DFT results

MGGAC gives AgCdAsO4 in I-4 (fixed AgZnAsO4 cell) a computed VBM–CBM gap of 1.2 eV.
mBJ gives Ag2GaBO4 in I-4 a computed VBM–CBM gap of 2.0 eV.
HSE06 predicts that MoVW2 in F-43m has a computed VBM–CBM gap of 0.0 eV.
r²SCAN gives HfTi2SiC4 in P3m1 (-0.8% equibiaxial strain in (0001)) a computed VBM–CBM gap of 0.9 eV.
HSE12s gives AlGaTe3 in Cc (+2% equibiaxial strain in (100)) a computed VBM–CBM gap of 1.2 eV.
As measured, InSb (F-43m) has a band gap of 0.16 eV. TPSS gives wurtzite InSb a computed VBM–CBM gap of 0.0 eV.
evGW0@PBEsol gives GaAlSe3 in Cc (fixed GaAlS3 cell) a computed VBM–CBM gap of 2.4 eV.
HSE06 gives TiZr3O8 in I-42m a computed VBM–CBM gap of 5.1 eV.